First-principles data

compound & space group & system & functional & remark & result & experiment \\
\hline
Sr3SnTe4 & Pmm2, orthorhombic & under uniaxial strain of +2% in the [001] direction & PET-OMat-S (machine-learned potential) & - & strain energy 1.664 meV/atom; tension-positive uniaxial stress 0.733 GPa & - \\
Pb3S2Te & P-3m1, trigonal & ordered P-3m1 structure with 17% unlike-atom pairs & DFT-r2SCAN & - & computed VBM–CBM gap 0.64 eV & - \\
Sr4CaZn & P4/mmm, tetragonal & -3.6% biaxial strain in (001), no Poisson relaxation & DFT-r2SCAN & - & computed VBM–CBM gap 0.00 eV & - \\
CaYSeS & R3m & - & DFT-HSE06 & doubtful: it includes the strain energy of another functional's geometry & heat of formation -2.14 eV per atom & - \\
Cu2HgTiS4 & I-42m, tetragonal & - & SevenNet-l3i5 (machine-learned potential) & - & V/N 20.6 Å^3/atom & - \\
ordered LuSe0.25S0.75 & Cmmm, orthorhombic & - & DFT-r2SCAN & - & near-Fermi-level density of states (DOS, window half-width ≈ 0.2 eV) 0.337 states/eV per atom & - \\
Y4Zn3In & R-3m, rhombohedral & - & DFT-PBEsol & - & V/N 22.8 Å^3/atom & - \\
PdO2F2 & P-1, triclinic & - & mBJ & - & computed minimum vertical band gap 2.104 eV & - \\
Zr2CoGe & P21/m, monoclinic & - & PET-OMat-S (machine-learned potential) & - & G_VRH 50.07 GPa; E_Hill 133.1 GPa; VRH Poisson's ratio 0.329; speed of sound (longitudinal, polycrystalline) 5.198 km/s; transverse acoustic velocity vT in polycrystalline form 2.624 km/s; Debye temperature derived from elastic moduli 334.7 K & - \\
Ba2Ti2SnO8 & C2/m, monoclinic & - & LC-ωPBE & - & computed VBM–CBM gap 9.91 eV & - \\
monoclinic Ba2BiTaO6 & - & -3% equibiaxial strain in (010) & GLLB-SC & - & computed minimum vertical band gap 4.217 eV & Ba2BiTaO6 (R-3): band gap 3.2 eV (film, 40 nm, optical absorption) \\
Gd2MoO2 & I4/mmm, tetragonal & under uniaxial strain of +2% in the [001] direction & r2SCAN-L & - & near-Fermi-level density of states (DOS, window half-width ≈ 0.2 eV) 0.501 states/eV per atom; spin polarization P close to the Fermi level -67.25 %; largest single-site spin moment (m_max) 6.754 μB & - \\
Ge3Sn4C3 & R3m, rhombohedral & at 2.5 GPa & DFT-r2SCAN & - & near-Fermi-level density of states (DOS, window half-width ≈ 0.2 eV) 0.276 states/eV per atom & - \\
MnB2 & Pmmn, orthorhombic & - & DFT-PBEsol & - & computed VBM–CBM gap 0.00 eV & MnB2 (P6/mmm): band gap 0 eV (a metal, no gap) \\
NbVO5 & P4/nmm & - & DFT-PBEsol & - & V/N 13.3 Å^3/atom & - \\
V2InN & R3m, rhombohedral & - & SG4 & - & near-Fermi-level density of states (DOS, window half-width ≈ 0.2 eV) 0.746 states/eV per atom; average Fermi velocity 2.939 10⁵ m/s & - \\
CdClI & Cm, monoclinic & ordered Cm structure with 50% unlike-atom pairs & r2SCAN+D3(BJ) & - & energy relative to the ordered C2/m structure 35.54 meV/atom & - \\
hexagonal close-packed Ar & - & at 2 GPa & HSE06+D3 & - & computed minimum vertical band gap 10.60 eV; hole eff. mass (directional harmonic avg.) 2.145 m₀ & Ar (fcc, Fm-3m) at ambient pressure: band gap 14.2 eV \\
Cu3Pt2Ni & P3m1, trigonal & - & OFR2 & - & magnetic moment 0.10 μB per atom & - \\
CuNi5Al2 & I4/mmm, tetragonal & - & DFT-PBEsol & - & computed VBM–CBM gap 0.00 eV & - \\
VPd2Au & R-3m & - & MS-B86bl & doubtful: it includes the strain energy of another functional's geometry & heat of formation -0.18 eV per atom & - \\
Ga2AlN2P & P3m1, trigonal & at 15 GPa & rMS-RPBEl & - & near-Fermi-level density of states (DOS, window half-width ≈ 0.2 eV) 0.094 states/eV per atom & - \\
VAu & P4/mmm, tetragonal & - & TM & - & computed VBM–CBM gap 0.00 eV & - \\
Rh8Ge & I4/mmm & +3% biaxial strain in the (110) plane, other dimensions held & HISS & - & computed VBM–CBM gap 0.00 eV & - \\